First-principles data

Crystal	Space group	System	Functional	Result	experiment
B2 cobalt monoaluminide	-	-	PBE0	local spin moment on Co 1.33 μ_B	-
antifluorite disodium selenide	Fm-3m, cubic	-	optB88-vdW	mean atomic volume 26.2 Å³ per atom	volume 26.31 Å³/atom (diffraction)
KNb3O8	Cmcm	-	r²SCAN	enthalpy of formation -2.85 eV atom⁻¹	-
Rb2CuVS4	Fddd, orthorhombic	lattice parameters and atomic positions from r2SCAN+rVV10	G0W0 from r²SCAN	theoretical band gap 2.50 eV	-